DFT results

hexagonal niobium phosphide [P-6m2, #187] was studied in PBEsol, where its longitudinal wave velocity of the polycrystalline aggregate equals 7.382 km s⁻¹, its transverse wave speed c<sub>T</sub> in a polycrystalline solid equals 4.265 km s⁻¹ and its Debye temperature derived from elastic moduli equals 564.6 K.
Within MACE-MPA-0 (machine-learned potential), C15 Al<sub>2</sub>Ca [Fd-3m, #227] is found to have a longitudinal wave velocity of the polycrystalline aggregate of 6.728 km s⁻¹, a transverse wave speed c<sub>T</sub> in a polycrystalline solid of 4.085 km s⁻¹ and a Debye temperature derived from elastic moduli of 485.7 K.
cubic Ga<sub>3</sub>N<sub>4</sub>Y [P-43m, #215] was studied in GFN1-xTB (tight binding), where its longitudinal wave velocity of the polycrystalline aggregate equals 4.364 km s⁻¹, its transverse wave speed c<sub>T</sub> in a polycrystalline solid equals 2.148 km s⁻¹ and its Debye temperature derived from elastic moduli equals 317.6 K.
Within MACE-MPA-0 (machine-learned potential), cubic Ba<sub>4</sub>SSe<sub>3</sub> [Pm-3m, #221] is found to have a longitudinal wave velocity of the polycrystalline aggregate of 3.982 km s⁻¹, a transverse wave speed c<sub>T</sub> in a polycrystalline solid of 2.260 km s⁻¹ and a Debye temperature derived from elastic moduli of 226.0 K.
Within PBE, zinc-blende GeSi is found to have a longitudinal wave velocity of the polycrystalline aggregate of 6.265 km s⁻¹, a transverse wave speed c<sub>T</sub> in a polycrystalline solid of 3.854 km s⁻¹ and a Debye temperature derived from elastic moduli of 451.2 K.
cubic cadmium oxide [Fm-3m, #225] was studied in LDA, where its longitudinal wave velocity of the polycrystalline aggregate equals 5.389 km s⁻¹, its transverse wave speed c<sub>T</sub> in a polycrystalline solid equals 2.658 km s⁻¹ and its Debye temperature derived from elastic moduli equals 382.1 K. Experimentally, CdO (Fm-3m) has a Debye temperature of 255 K (NaCl type, 298 K, diffraction, X-ray Debye-Waller factors).
perovskite thallium manganese fluoride (keeping the KMnF<sub>3</sub> lattice) was studied in MACE-MPA-0 (machine-learned potential), where its longitudinal wave velocity of the polycrystalline aggregate equals 4.011 km s⁻¹, its transverse wave speed c<sub>T</sub> in a polycrystalline solid equals 2.074 km s⁻¹ and its Debye temperature derived from elastic moduli equals 276.4 K.
Within PBE, cubic tin monosulfide [Fm-3m, #225] (keeping the PbS lattice) is found to have a longitudinal wave velocity of the polycrystalline aggregate of 4.010 km s⁻¹, a transverse wave speed c<sub>T</sub> in a polycrystalline solid of 2.413 km s⁻¹ and a Debye temperature derived from elastic moduli of 264.4 K. Experiment gives unstrained SnS (Pnma) a longitudinal speed of sound of 3715 m/s, or 3.715 km/s (ultrasonic pulse echo) and a transverse speed of sound of 1701 m/s, or 1.701 km/s (ultrasonic pulse echo). Experiment gives unstrained SnS (orthorhombic, Pnma) a Debye temperature of 270 K (80 K).
rock-salt scandium nitride was studied in PET-OMat-S (machine-learned potential), where its longitudinal wave velocity of the polycrystalline aggregate equals 9.698 km s⁻¹, its transverse wave speed c<sub>T</sub> in a polycrystalline solid equals 5.993 km s⁻¹ and its Debye temperature derived from elastic moduli equals 871.1 K. In experiments on it, the Debye temperature is 721 K.
Within PBE+rVV10L, cubic GaGeSc<sub>3</sub> [Pm-3m, #221] is found to have a longitudinal wave velocity of the polycrystalline aggregate of 5.462 km s⁻¹, a transverse wave speed c<sub>T</sub> in a polycrystalline solid of 3.204 km s⁻¹ and a Debye temperature derived from elastic moduli of 361.7 K.
CsRbAu2 [Fm-3m] was studied in PET-OMAD-S (machine-learned potential), where its longitudinal wave velocity of the polycrystalline aggregate equals 1.908 km s⁻¹, its transverse wave speed c<sub>T</sub> in a polycrystalline solid equals 1.055 km s⁻¹ and its Debye temperature derived from elastic moduli equals 107.5 K.
rock-salt indium monoselenide [Fm-3m, #225] was studied in PBE+D3(BJ), where its longitudinal wave velocity of the polycrystalline aggregate equals 3.490 km s⁻¹, its transverse wave speed c<sub>T</sub> in a polycrystalline solid equals 1.620 km s⁻¹ and its Debye temperature derived from elastic moduli equals 186.0 K. In the lab, InSe (hexagonal) shows a Debye temperature of 190 K.
Within PET-OMat-S (machine-learned potential), skutterudite iridium triantimonide is found to have a longitudinal wave velocity of the polycrystalline aggregate of 4.375 km s⁻¹, a transverse wave speed c<sub>T</sub> in a polycrystalline solid of 2.470 km s⁻¹ and a Debye temperature derived from elastic moduli of 276.4 K. As measured, it has a longitudinal speed of sound of 4675 m/s (skutterudite, 298 K, ultrasonic), a transverse speed of sound of 2717 m/s (skutterudite, 298 K, ultrasonic) and a Debye temperature of 303 K (skutterudite).
SrV2O6 [Fm-3m] was studied in PET-MAD-S 1.6+D3(BJ) (machine-learned potential), where its longitudinal wave velocity of the polycrystalline aggregate equals 9.196 km s⁻¹, its transverse wave speed c<sub>T</sub> in a polycrystalline solid equals 5.409 km s⁻¹ and its Debye temperature derived from elastic moduli equals 791.1 K.
Within PBEsol, cubic InLi<sub>2</sub>Pb [Fm-3m, #225] is found to have a longitudinal wave velocity of the polycrystalline aggregate of 3.015 km s⁻¹, a transverse wave speed c<sub>T</sub> in a polycrystalline solid of 1.619 km s⁻¹ and a Debye temperature derived from elastic moduli of 197.4 K.
B1 indium nitride was studied in PBE, where its longitudinal wave velocity of the polycrystalline aggregate equals 5.907 km s⁻¹, its transverse wave speed c<sub>T</sub> in a polycrystalline solid equals 3.407 km s⁻¹ and its Debye temperature derived from elastic moduli equals 478.4 K. Measurements on InN (wurtzite, P63mc) find a Debye temperature of 660 K (calorimetric, calorimetry).
rock-salt AlAs [Fm-3m] was studied in GFN1-xTB (tight binding), where its longitudinal wave velocity of the polycrystalline aggregate equals 5.247 km s⁻¹, its transverse wave speed c<sub>T</sub> in a polycrystalline solid equals 2.699 km s⁻¹ and its Debye temperature derived from elastic moduli equals 353.0 K. When AlAs (F-43m) is measured, the longitudinal speed of sound is 5.7 km/s (approximate, derived from GaAs/AlAs superlattice line frequencies with elastic model, along growth axis, Raman folded acoustic phonons). When AlAs (sphalerite, F-43m) is measured, the Debye temperature is 417 K.
Within PBEsol, AgWO3 [Pm-3m] is found to have a longitudinal wave velocity of the polycrystalline aggregate of 5.818 km s⁻¹, a transverse wave speed c<sub>T</sub> in a polycrystalline solid of 2.505 km s⁻¹ and a Debye temperature derived from elastic moduli of 369.9 K.
face-centered cubic titanium was studied in GFN1-xTB (tight binding), where its longitudinal wave velocity of the polycrystalline aggregate equals 7.365 km s⁻¹, its transverse wave speed c<sub>T</sub> in a polycrystalline solid equals 3.770 km s⁻¹ and its Debye temperature derived from elastic moduli equals 476.8 K. Experiment gives Ti (P63/mmc) a longitudinal speed of sound of 6.1 km/s (isotropic). Experiment gives Ti (hcp, P63/mmc) a transverse speed of sound of 3092 m/s (polycrystal). Experiment gives Ti (α, A3, P63/mmc) a Debye temperature of 415 K.
Within r²SCAN, B20 rhodium silicide [P2<sub>1</sub>3, #198] is found to have a longitudinal wave velocity of the polycrystalline aggregate of 6.631 km s⁻¹, a transverse wave speed c<sub>T</sub> in a polycrystalline solid of 3.357 km s⁻¹ and a Debye temperature derived from elastic moduli of 478.5 K.
Within PBEsol, orthorhombic Al<sub>2</sub>AsSb [C222, #21] is found to have a longitudinal wave velocity of the polycrystalline aggregate of 5.146 km s⁻¹, a transverse wave speed c<sub>T</sub> in a polycrystalline solid of 2.883 km s⁻¹ and a Debye temperature derived from elastic moduli of 322.7 K.
Within PET-OMAD-S (machine-learned potential), rock-salt zirconium carbide is found to have a longitudinal wave velocity of the polycrystalline aggregate of 7.873 km s⁻¹, a transverse wave speed c<sub>T</sub> in a polycrystalline solid of 4.576 km s⁻¹ and a Debye temperature derived from elastic moduli of 647.5 K. Experimentally, it has a longitudinal speed of sound of 8.24 km/s (298 K) and a Debye temperature of 649 K (calorimetric, per gram-atom basis, average or preferred value, low-temperature heat capacity).
fcc gold was studied in EAM (force field), where its longitudinal wave velocity of the polycrystalline aggregate equals 3.379 km s⁻¹, its transverse wave speed c<sub>T</sub> in a polycrystalline solid equals 1.258 km s⁻¹ and its Debye temperature derived from elastic moduli equals 165.9 K. As measured, Au (Fm-3m) has a longitudinal speed of sound of 3.24 km/s (293 K, hard-drawn), a transverse speed of sound of 1.2 km/s (polycrystal, 295 K) and a Debye temperature of 165 K (fcc).
RhAl [R-3m] was studied in PBE, where its longitudinal wave velocity of the polycrystalline aggregate equals 5.855 km s⁻¹, its transverse wave speed c<sub>T</sub> in a polycrystalline solid equals 2.974 km s⁻¹ and its Debye temperature derived from elastic moduli equals 409.3 K.
Within MACE-MPA-0 (machine-learned potential), cubic As<sub>2</sub>O<sub>7</sub>Sn<sub>2</sub> [Fd-3m, #227] is found to have a longitudinal wave velocity of the polycrystalline aggregate of 6.474 km s⁻¹, a transverse wave speed c<sub>T</sub> in a polycrystalline solid of 3.496 km s⁻¹ and a Debye temperature derived from elastic moduli of 498.7 K.
W [Im-3m] was studied in EAM (force field), where its longitudinal wave velocity of the polycrystalline aggregate equals 5.193 km s⁻¹, its transverse wave speed c<sub>T</sub> in a polycrystalline solid equals 2.869 km s⁻¹ and its Debye temperature derived from elastic moduli equals 378.9 K. Measurements on W (Im-3m) find a longitudinal speed of sound of 5.233 km/s (298 K), a transverse speed of sound of 2840 m/s (bcc) and a Debye temperature of 310 K (bcc, mean value).
Within PET-OMAD-S (machine-learned potential), orthorhombic AlGa<sub>2</sub>In<sub>2</sub>N<sub>5</sub> [C222<sub>1</sub>, #20] is found to have a longitudinal wave velocity of the polycrystalline aggregate of 6.541 km s⁻¹, a transverse wave speed c<sub>T</sub> in a polycrystalline solid of 3.500 km s⁻¹ and a Debye temperature derived from elastic moduli of 498.6 K.
Within LDA, antifluorite magnesium germanide is found to have a longitudinal wave velocity of the polycrystalline aggregate of 6.063 km s⁻¹, a transverse wave speed c<sub>T</sub> in a polycrystalline solid of 3.793 km s⁻¹ and a Debye temperature derived from elastic moduli of 451.6 K. Experiment gives Mg2Ge (Fm-3m) a Debye temperature of 363 K.
Within MACE-MPA-0 (machine-learned potential), Pt3Al [Pm-3m] (on the lattice of Pt3Ga) is found to have a longitudinal wave velocity of the polycrystalline aggregate of 4.391 km s⁻¹, a transverse wave speed c<sub>T</sub> in a polycrystalline solid of 2.196 km s⁻¹ and a Debye temperature derived from elastic moduli of 295.2 K.
Within MACE-MPA-0 (machine-learned potential), perovskite rubidium manganese fluoride (remark: not the ground state) is found to have a longitudinal wave velocity of the polycrystalline aggregate of 4.861 km s⁻¹, a transverse wave speed c<sub>T</sub> in a polycrystalline solid of 2.756 km s⁻¹ and a Debye temperature derived from elastic moduli of 360.3 K. When RbMnF3 (Pm-3m) is measured, the longitudinal speed of sound is 5.115 km/s (perovskite, 300 K, Hill average of measured single-crystal constants, ultrasonic pulse), the transverse speed of sound is 2.811 km/s (perovskite (cubic), 295 K, Hill average from single-crystal constants, ultrasonic pulse) and the Debye temperature is 376.7 K (perovskite (cubic), 300 K, from elastic constants, from room-temperature elastic constants, Hill average, ultrasonic pulse).
Ir2P [Fm-3m] was studied in PET-OMat-S (machine-learned potential), where its longitudinal wave velocity of the polycrystalline aggregate equals 4.880 km s⁻¹, its transverse wave speed c<sub>T</sub> in a polycrystalline solid equals 2.223 km s⁻¹ and its Debye temperature derived from elastic moduli equals 305.5 K.
Within SevenNet-0 (machine-learned potential), potassium magnesium fluoride fluoroperovskite is found to have a longitudinal wave velocity of the polycrystalline aggregate of 6.494 km s⁻¹, a transverse wave speed c<sub>T</sub> in a polycrystalline solid of 3.796 km s⁻¹ and a Debye temperature derived from elastic moduli of 528.5 K. Experimentally, it has a longitudinal speed of sound of 6.683 km/s (cubic perovskite, 298 K, Hill average of single-crystal elastic constants, ultrasonic pulse), a transverse speed of sound of 3.934 km/s (cubic perovskite, 293 K, Hill average of single-crystal elastic constants, ultrasonic pulse) and a Debye temperature of 557 K (cubic perovskite, 298 K, from elastic constants, from room-temperature elastic constants, Hill average, ultrasonic pulse).